Within r2SCAN, Na$_{4}$B$_{2}$O$_{5}$ in C2/c (+2% biaxial strain in the (100) plane) is found to have a calculated direct band gap of 4.131 eV.

ZnO in F$\bar{4}$3m (+3% biaxial strain in the (111) plane) was studied in r2SCAN, where its calculated direct band gap equals 1.015 eV. In experiments on unstrained ZnO (zinc blende, F-43m), the band gap is 3.27 eV.

Within RPBE+D3(BJ), Cd3HgTe4 in Pm is found to have a calculated direct band gap of 0.363 eV. Measurements on Cd0.75Hg0.25Te (alloy, F-43m) find an optical gap of 1.15 eV (film, electrodeposited as x = 0.72, annealed at 300 C with Hg loss, optical absorption).

Within PW91, alpha-quartz SiO$_{2}$ in P3$_{2}$21 (-0.8% biaxial strain in the (0001) plane) is found to have a calculated direct band gap of 6.521 eV. Experiment gives unstrained SiO2 (P42/mnm) an optical gap of 8.75 eV (single crystal, 290 K, optical absorption threshold).

Within PBE0, AgSbCl$_{4}$ in C2/m (+3% biaxial strain in the (100) plane) is found to have a calculated direct band gap of 3.446 eV.

Within PBEsol, SrCdSn$_{2}$O$_{6}$ in R3 is found to have a calculated direct band gap of 1.785 eV.

CuAu-ordered Ga2PAs in P-4m2 was studied in GW (G0W0 from PBE), where its calculated direct band gap equals 1.302 eV. Measurements on GaP0.5As0.5 (alloy, F-43m) find a smallest direct gap of 2.04 eV (polycrystal, 1e+17 carriers per cm³, 300 K, electroreflectance).

Within PBE, PbZrO$_{2}$Se in P4/mmm (at 10 GPa) is found to have a calculated direct band gap of 0.934 eV.

Na$_{2}$KScF$_{6}$ in Fm$\bar{3}$m was studied in r2SCAN, where its calculated direct band gap equals 6.025 eV.

Within HSEsol, NaHNb$_{2}$O$_{6}$ in R3 is found to have a calculated direct band gap of 4.298 eV.

Within PBE, YGaAl$_{4}$N$_{6}$ in P3m1 is found to have a calculated direct band gap of 2.688 eV.

Within rev-vdW-DF2, In$_{2}$PCl in P$\bar{6}$m2 is found to have a calculated direct band gap of 0.576 eV.

Within PBE, InGaN$_{2}$ in P3m1 is found to have a calculated direct band gap of 0.205 eV. In experiments on In0.5Ga0.5N (alloy, wurtzite, P63mc), the band gap is 1.75 eV (film, 295 K, optical absorption).

Ga2AlInN3P in Pm was studied in HSEsol, where its calculated direct band gap equals 0.573 eV.

rhodochrosite (MnCO3) was studied in PBE0, where its calculated direct band gap equals 6.245 eV and its largest local spin magnetic moment μ$_{spin}$ equals 4.601 μ_B. Measurements on MnCO3 (R-3c) find an ordered moment of 5 μB (calcite, for Mn).

Within HSE06@PBE, a sheet of SnSe (-0.75% biaxial strain in its plane) is found to have a calculated direct band gap of 1.127 eV.

AlGa$_{3}$P$_{4}$ in P$\bar{4}$3m (-2.4% biaxial strain in the (001) plane) was studied in GW (G0W0 from PBEsol), where its calculated direct band gap equals 1.846 eV.

Within PBE0, HAlO2 in Pnnm is found to have a calculated direct band gap of 8.688 eV.

PI$_{3}$ in R$\bar{3}$ was studied in HSE06@PBE, where its calculated direct band gap equals 2.853 eV.

Within r2SCAN, PbMgF4 in Pmn21 is found to have a calculated direct band gap of 5.207 eV.

monoclinic GaAlO3 in C2/m (+1.5% biaxial strain in the (001) plane) was studied in PBEsol+D3(BJ), where its calculated direct band gap equals 3.108 eV. Measurements on GaAlO3 (alloy, R-3c) find a band gap of 6.45 eV (film, XPS energy-loss onset).

Within HSEsol, beta-Sn$_{3}$N$_{4}$ (-3% biaxial strain in the (0001) plane) is found to have a calculated direct band gap of 1.529 eV. Experimentally, unstrained Sn3N4 (γ, spinel, Fd-3m) has a band gap of 1.55 eV.

Ge$_{5}$Si$_{3}$ in Cm was studied in LDA, where its calculated direct band gap equals 0.218 eV.

PbGe$_{2}$SiO$_{8}$ in Cmmm was studied in HSE06@PBE, where its calculated direct band gap equals 2.500 eV.